DFT results

crystal; space group; case; experiment; method; remark; result
Hf2SnGeO8; #35; P incorporated on the O sublattice (site 4 of 4), 1 out of 32; -; DD-PBE0; -; "calculated widest band gap in the vicinity of the Fermi level 3.195 eV; calculated HOMO-LUMO gap 3.195 eV; net spin magnetic moment per cell 1 μB; largest on-site spin moment 0.492 μB"
scandium gallium aluminum nitride Sc3GaAl4N8; #8; -; -; HSE06 hybrid DFT; -; "calculated widest band gap in the vicinity of the Fermi level 4.401 eV; calculated HOMO-LUMO gap 4.401 eV"
CuCNS; P63mc; Pb substituting for Cu, 1 in 8; undoped CuCNS (P63mc): band gap 3.6 eV; DD-RSH-CAM; doubtful; calculated widest band gap in the vicinity of the Fermi level 1.823 eV
gallium aluminum phosphide GaAl5P6; #146; neutral P-site vacancy (site 2 of 4), 48-site supercell; -; DFT (PBEsol); -; "calculated widest band gap in the vicinity of the Fermi level 1.174 eV; calculated HOMO-LUMO gap 0.093 eV"
RbNa2Bi; Pmmn; -; -; CAM-B3LYP; -; "calculated widest band gap in the vicinity of the Fermi level 2.449 eV; calculated HOMO-LUMO gap 2.449 eV"
scheelite-type BaWO4; I41/a; Ge substituting for W, 1 in 4; -; HSE06 hybrid DFT; -; "calculated widest band gap in the vicinity of the Fermi level 3.844 eV; calculated HOMO-LUMO gap 1.835 eV; net spin magnetic moment per cell 2 μB; largest on-site spin moment 0.633 μB"
HfSn3S6Se2; #6; neutral S-site vacancy (site 5 of 6), 24-site supercell; -; r2SCAN meta-GGA; -; "calculated widest band gap in the vicinity of the Fermi level 0.682 eV; calculated HOMO-LUMO gap 0.682 eV"
RbHSeO4; P1; F substituting for O (site 5 of 12), 8.33% F; -; DD-PBE0; doubtful; calculated widest band gap in the vicinity of the Fermi level 4.598 eV